Calculated properties

Nb2FeIr2CoAl2 in P-4m2, tetragonal by PBEsol -> density 10.94 g/cm³, average distance from each atom to its closest neighbor 2.624 Å, a 4.301 Å, unit cell dimension c 6.063 Å, average Nb-site bond length (8 nearest neighbors) 2.631 Å
AuAlSe2 in I-42d, tetragonal, fixed AgAlSe2 cell by r2SCAN -> electron effective mass 0.09 m0
LiIn3Sb2Te2 in P-4m2, tetragonal by PET-MAD-S 1.6 (machine-learned potential) -> modulus of rigidity (Hill average) 15.77 GPa, modulus of elasticity (Hill average) 40.67 GPa, single-crystal elastic constant C11 63.28 GPa, single-crystal elastic constant C12 14.07 GPa, single-crystal elastic constant C13 24.59 GPa, single-crystal elastic constant C33 39.87 GPa
rocksalt AlN, +0.75% uniaxial strain parallel to [001] by r2SCAN -> atomic volume 8 Å³ per atom; vs lab value: unstrained AlN (P63mc): volume = 10.43 Å³/atom (diffraction)